DFT results

r2SCAN+rVV10 predicts that trigonal CaLa$_{2}$GeCl$_{4}$ in P-3m1, No. 164 has a ΔH$_{f}$ of -2.3 eV per atom. r2SCAN+rVV10 predicts that rock-salt lead telluride has a cell volume per atom of 34 Å^3/atom. Experiment gives it a volume of 33.60 Å³/atom (diffraction). r2SCAN meta-GGA gives Ba2MgH6 in P-3m1 a crystallographic density D$_{x}$ of 3.99 g/cm^3, an energy above the convex hull of competing phases of -23 meV atom⁻¹ and a cohesion energy of 2.77 eV per atom. r2SCAN+rVV10 predicts that tetragonal MnTlAs in P4/nmm, No. 129 has a ΔH$_{f}$ of -0.3 eV per atom. Boltzmann equation in r2SCAN+rVV10 gives monoclinic Ti$_{2}$WS$_{8}$ in P2$_{1}$/m, No. 11 a lattice thermal conductivity (κ$_{xx}$ + κ$_{yy}$ + κ$_{zz}$)/3 at 300 K (r2SCAN, BTE) of 12.58 W m-1 K-1, a wave-like tunneling fraction of the lattice thermal conductivity at 300 K from the Boltzmann transport equation with r2SCAN of 2 % and a mean relative phonon linewidth at 300 K (dispersion-corrected r2SCAN) of 2.5 %. r2SCAN+rVV10 predicts that CsPbF3 in Amm2 has a bulk modulus B$_{0}$ of 34 GPa. r2SCAN meta-GGA predicts that K2CoCuH6 in I4/mmm has a ΔH$_{f}$ of -0.1 eV per atom. r2SCAN+rVV10 gives monoclinic BaSn(PO$_{4}$)$_{2}$ in C2/m, No. 12 a cell volume per atom of 14 Å^3/atom. In experiments on it, the volume is 14.13 Å³/atom (293 K, diffraction). HSE06 hybrid DFT predicts that orthorhombic Ca$_{2}$MgN$_{2}$ in Cmc2$_{1}$, No. 36 has a theoretical band gap of 2.5 eV. r2SCAN meta-GGA predicts that tetragonal ScRh$_{5}$P in P4/mmm, No. 123 has a net magnetic moment μ of 0.0 μ_B/atom. r2SCAN+rVV10 gives CsSnI2Cl in Pmc21 a crystallographic density D$_{x}$ of 4.32 g/cm^3, an energy above the convex hull of competing phases of 23 meV atom⁻¹ and a cohesion energy of 2.96 eV per atom. DFT (PBEsol) predicts that hexagonal BaPt in P6$_{3}$/mmc, No. 194 has an electron-phonon resistivity ρ$_{e}$-ph at 300 K in the lowest-resistivity direction (SOC included) of 38.07 μΩ·cm, a resistivity anisotropy ρ$_{max}$/ρ$_{min}$ with SOC of 1.18, a ρ$_{ph}$(77 K) from Ziman's formula (SOC included) of 9.07 μΩ·cm, a relative temperature coefficient of the electron-phonon resistivity, d(ln ρ)/dT, at 300 K with spin-orbit coupling (SOC) of 0.34 % per K, a Drude electron collision time at 300 K with spin-orbit effects included of 29.7 fs and a PBEsol plasma energy including spin-orbit coupling of 2.03 eV. r2SCAN, of the electrons alone, at long wavelengths predicts that orthorhombic TiGeO$_{4}$ in P2$_{1}$2$_{1}$2, No. 18 has a refractive index (RI) of 2.360 and a Δn of 0.111. DD-r2SCANH with spin-orbit coupling predicts that monoclinic Cu$_{2}$MgGeSe$_{4}$ in Pc, No. 7 has a theoretical band gap of 1.3 eV. PBEsol, at 300 K with vibrations gives orthorhombic BaTaNbO$_{6}$ in Pmc2$_{1}$, No. 26 a PBEsol volume at 300 K including vibrational effects of 13.81 Å^3/atom. PBE, for the best-conducting or the mean polarisation predicts that tetragonal Ca$_{4}$Cd$_{2}$In$_{2}$Te in I4/mmm, No. 139 (wavelength: 800, thickness: 10) has an energy of the lowest-lying plasmon mode for the most conducting or the mean polarization of 11.37 eV.